Benchmark for eringaite (Ca3Sc2Si3O12)

Volume
- calculated, r2SCAN+rVV10: 11.37 Å³/atom
- calculated, r²SCAN: 11.47 Å³/atom
- calculated, HSE06: 11.49 Å³/atom
- lab: 11.49 Å³/atom (diffraction)
- lab: 11.40 Å³/atom (diffraction)